GaAsO4 (space group C2221) was studied in r2SCAN meta-GGA, where its volume equals 15 Å³ per atom. When GaAsO4 (P3121) is measured, the volume is 13.63 Å³/atom (293 K, diffraction).
BaY₂Se₄ (space group Pnma) was studied in r2SCAN+rVV10 and r2SCAN, where its strongest Raman line equals 178 cm-1, its strongest Raman line percent of area equals 17, its strongest Raman line efficiency equals 150 ×10⁻⁹ per cm per sr, its total Raman efficiency equals 900 ×10⁻⁹ per cm per sr and its mean electronic permittivity equals 6.17.